First-principles data

## collapsed tetragonal CaFe2As2 (I4/mmm), -2.4% biaxial strain in the (110) plane
DFT-PBEsol results
remark: without LO-TO splitting
highest zone-center phonon: 355 cm-1

## MoSeS (P-3m1, No. 164), (0001) plane strained biaxially by +3.6%
PBE+D3(BJ) results
remark: without LO-TO splitting
highest zone-center phonon: 425 cm-1
experimental value: MoSeS (Janus 2H-type monolayer, P3m1): highest zone-centre phonon = 444 cm⁻¹ (monolayer, 10 K, Raman)

## fluorite MgF2 (Fm-3m, No. 225)
revPBE results
remark: without LO-TO splitting
highest zone-center phonon: 372 cm-1
experimental value: MgF2 (rutile, P42/mnm): highest zone-centre phonon = 511.2 cm⁻¹ (single crystal, 300 K, Raman spectroscopy)

## MgTa (Pm-3m, No. 221)
DFT (r2SCAN) results
remark: without LO-TO splitting
highest zone-center phonon: 304 cm-1

## anatase-type SnO2
DFT-PBEsol results
remark: without LO-TO splitting
highest zone-center phonon: 722 cm-1
experimental value: SnO2 (rutile, P42/mnm): highest zone-centre phonon = 776 cm⁻¹ (B2g Raman)

## cubic perovskite AlYO3 (Pm-3m, No. 221)
SevenNet-0+D3(BJ) (machine-learned potential) results
remark: without LO-TO splitting
highest zone-center phonon: 808 cm-1

## zincblende HgSe (F-43m, No. 216)
DFT (LDA) results
remark: without LO-TO splitting
highest zone-center phonon: 132 cm-1
experimental value: highest zone-centre phonon = 133 cm⁻¹ (90 K, Raman scattering)

## AlCuPt2 (P4/mmm, No. 123)
DFT-PBEsol results
remark: without LO-TO splitting
highest zone-center phonon: 265 cm-1

## ordered Si0.5Ge0.5 (P63/mmc, No. 194), ε_[11-20] = -2.4%, uniaxial
GFN1-xTB (tight binding) results
remark: without LO-TO splitting
highest zone-center phonon: 390 cm-1
experimental value: Si0.5Ge0.5 (diamond-type random alloy, Fd-3m): highest zone-centre phonon = 490 cm⁻¹ (film, 300 K, Raman scattering)

## LiAgClBr (P3m1, No. 156)
PBE+D3(BJ) results
remark: without LO-TO splitting
highest zone-center phonon: 305 cm-1

## MoLiInO4 (Cm, No. 8)
MACE-MPA-0 (machine-learned potential) results
remark: without LO-TO splitting
highest zone-center phonon: 886 cm-1

## ordered Ta0.25Nb0.75Sb (Pmm2, No. 25)
MACE-MPA-0+D3(BJ) (machine-learned potential) results
remark: without LO-TO splitting
highest zone-center phonon: 235 cm-1